Compound & Space group & Case & expt. & Method & Remark & Result \\
\hline
InGaO$_{3}$ & R3c, #161 & - & - & DFT-PBEsol & without LO-TO splitting & highest phonon wavenumber at q = 0 (without LO–TO splitting) 632 cm^-1 \\
L21 Ni$_{2}$MnGe & - & - & - & DFT-PBE & - & volume 12.2 Å³ per atom \\
B$_{2}$Al$_{2}$N$_{3}$P & Pmm2, #25 & - & - & DFT (LDA) & without LO-TO splitting & highest phonon wavenumber at q = 0 (without LO–TO splitting) 942 cm^-1 \\
CsCl-type ZrCu & - & (001) biaxial strain, ε = +1.5% & - & CHGNet 0.3.0 (machine-learned potential) & - & volume 17.7 Å³ per atom \\
CoCl2 & - & sheet & - & PW91 & - & frequency of the lowest Γ-point optical mode (negative values denote imaginary frequencies) 153.4 cm^-1 \\
Ga$_{2}$NP & Pmn2$_{1}$, #31 & - & - & DFT-PBEsol & - & ΔE$_{f}$ -0.30 eV atom⁻¹ \\
YP & F$\bar{4}$3m, #216 & - & YP (NaCl type, Fm-3m): formation enthalpy = -73.7 kcal/mol & PET-MAD-S 1.6 (machine-learned potential) & - & ΔE$_{f}$ -1.34 eV atom⁻¹ \\
simple cubic Bi & Pm$\bar{3}$m, #221 & - & Bi (R-3m): volume = 35.07 Å³/atom (78 K, diffraction) & DFT-PBE & - & volume 35.2 Å³ per atom \\
RuWO5 & P4/nmm & - & - & vdW-DF-C09 & doubtful: it includes the strain energy of another functional's geometry & ΔE$_{f}$ -1.52 eV atom⁻¹ \\
L12 TiZn3 & Pm-3m & +2% uniaxial strain along [110] & - & DFT-PBEsol & - & mass density 7.048 g/cm^3; mean nearest-neighbor separation 2.711 angstrom; shortest Zn nearest-neighbour distance 2.711 angstrom; maximum distance from Zn to its first-shell neighbors 2.780 angstrom; average Poisson strain -0.761 % \\
GeF2 & P212121 & +1% biaxial strain in the (100) plane, other dimensions held & - & rev-vdW-DF2 & - & CBM effective mass 1.20 mₑ \\
ScBiAl2O6 & R3 & +0.8% uniaxial strain along [1-100] & - & DFT-PBE & - & volume 10.8 Å³ per atom \\
Mg$_{3}$Cd$_{4}$S$_{2}$Se$_{5}$ & R3m, #160 & - & - & DFT-PBE & - & volume 27.4 Å³ per atom \\
CdS & P63mc & - & CdS (wurtzite, zincblende): band gap = 2.42 eV (300 K, direct) & PBE0@PBE & - & computed bandgap 2.78 eV \\
AlN & Fm-3m & - & bulk modulus = 295 GPa (powder, diamond anvil cell equation of state) & PET-OMat-S (machine-learned potential) & - & bulk modulus 227 GPa \\
AlBN2 & P-6m2 & - & - & HSEsol & - & computed bandgap 4.26 eV \\
Zr$_{4}$MoN$_{5}$ & R$\bar{3}$m, #166 & - & - & MACE-MPA-0 (machine-learned potential) & - & ΔE$_{f}$ -1.42 eV atom⁻¹ \\
altaite (PbTe) & - & (001) biaxial strain, ε = +1% & unstrained PbTe (altaite, Fm-3m): density = 8.2 g/cm³ (specific gravity) & DFT-PBEsol & - & mass density 8.154 g/cm^3; mean nearest-neighbor separation 3.219 angstrom; shortest Te nearest-neighbour distance 3.219 angstrom; maximum distance from Te to its first-shell neighbors 3.254 angstrom; lattice strain perpendicular to the (001) planes -0.075 % \\
orthorhombic PtSi & - & uniaxial [100] strain of +1% & - & PET-OMAD-S (machine-learned potential) & - & strain energy E$_{s}$ 0.614 meV/atom; uniaxial stress (+ tensile, − compressive) 1.318 GPa \\
RbCu$_{4}$Te$_{3}$ & P4/mmm, #123 & (001) biaxial strain, ε = +3% & - & DFT (r2SCAN) & - & DOS near E$_{F}$ (about ±0.2 eV) 0.361 states/eV per atom; strain energy E$_{s}$ 3.496 meV/atom; average in-plane stress (tensile positive) 0.683 GPa \\
Ti$_{2}$Nb$_{2}$VN$_{5}$ & I4mm, #107 & (100) biaxial strain, ε = +1% & - & DFT-PBEsol & doubtful & strain energy E$_{s}$ 2.752 meV/atom \\
RuCoSnAl & P4mm & - & - & DFT-PBE & - & computed bandgap 0.00 eV \\
AuAg$_{4}$ & R$\bar{3}$m, #166 & - & - & EAM (force field) & - & Voigt–Reuss–Hill shear modulus 31.47 GPa; E$_{VRH}$ 86.17 GPa; elastic tensor component C$_{11}$ 168.1 GPa; elastic tensor component C$_{12}$ 91.26 GPa; elastic tensor component C$_{13}$ 75.52 GPa; elastic tensor component C$_{33}$ 167.7 GPa \\
In$_{5}$ScN$_{6}$ & Cm, #8 & - & - & DFT-PBEsol & - & CBM effective mass 0.08 mₑ \\